Task: estimate the hybrid DFT (HSE06) result for CuNi6Ru (space group P4/mmm).
Answer: electronic density of states near the Fermi level (within about 0.2 eV) 0.359 states/eV per atom, spin polarization ratio near the Fermi energy -32.37 % and largest on-site spin moment 2.057 μ_B

Task: estimate the MN12-SX result for Ba2CaMgCd2Sb2As2 (space group Cm).
Answer: theoretical direct gap Eg,dir 1.138 eV

In the lab, FePt (P4/mmm) at ambient pressure shows a net moment of 1.7 μB/atom.
Q: What does DFT (r2SCAN) give for fct iron platinum (at a pressure of 4 GPa)?
A: The net magnetization is 1.8 μB/atom.

Task: estimate the DFT (PBEsol) result for In2Ir3Sc2 (space group R3m).
Answer: cell volume per atom 18 Å³/atom